First-principles data

Na6CO in P-6m2 by r2SCAN meta-GGA (remark: doubtful: it includes the strain energy of another functional's geometry) → ΔE_f 0.10 eV per atom
NiTa2O6 in P-1 by r2SCAN meta-GGA → maximum spin magnetic moment on a single atom 1.629 Bohr magnetons [experiment: NiTa2O6 (P42/mnm): ordered moment 1.6 μB (for Ni, 1.5 K, neutron powder diffraction)]
wurtzite BP by DFT (PBE) (remark: doubtful: it includes the strain energy of another functional's geometry) → E − E_ZB 11.07 meV atom⁻¹
Heusler MnCo2Ge by WC → magnetization M 1.25 μB/atom [experiment: saturation moment per atom 1.267 μB (5 K, SQUID magnetometry)]
wurtzite GaAs in P63mc by r2SCAN meta-GGA → v_L (polycrystal) 5.059 km s⁻¹, transverse wave speed c_T in a polycrystalline solid 2.976 km s⁻¹, elastic Debye temperature θ_D 346.5 K [experiment: GaAs (F-43m): longitudinal speed of sound 5.24 km/s, transverse speed of sound 3.35 km/s (single crystal, 300 K, piezoelectrically active shear mode); GaAs (zincblende, F-43m): Debye temperature 346 K (from elastic constants)]
W2Ni3Si Laves phase, -1% uniaxial strain along [0001] by r²SCAN+rVV10 → electronic density of states near the Fermi level (within about 0.4 eV) 0.855 states/eV per atom, energy relative to the unstrained structure 1.751 meV atom⁻¹, uniaxial stress σ (positive in tension) -4.802 GPa
In6PAs5 in P3m1 by MACE-MPA-0 (machine-learned potential) → shear modulus (VRH average) 21.68 GPa, E_VRH 57.52 GPa, single-crystal elastic constant C11 90.88 GPa, single-crystal elastic constant C12 40.54 GPa, single-crystal elastic constant C13 34.06 GPa, single-crystal elastic constant C33 97.71 GPa
Be2Ge in Fm-3m, +2.25% biaxial strain in the (110) plane, other dimensions held by DFT (PBEsol) → average nearest-neighbor distance 2.336 Å, smallest first-neighbour distance of beryllium 2.336 Å, longest Be bond length in the first coordination shell 2.353 Å
Mg2YCAs in P4mm by PET-OMAD-S (machine-learned potential) → minimum optical phonon frequency ω_min at the Γ point (imaginary modes negative) 67.29 cm⁻¹
CdGeI4 in Pm, -0.75% uniaxial strain along [010] by HSE06@PBE → calculated minimum direct energy gap 2.947 eV
LiCd7 in P-6m2 by MACE-MPA-0 (machine-learned potential) → volume per atom 21.6 Å^3/atom
ordered Ge0.5Si0.5O2 in I-4m2, on the lattice of ZrSiO4 by DFT (PBEsol) (remark: doubtful) → hole effective mass m_h* harmonically averaged over directions 5.257 mₑ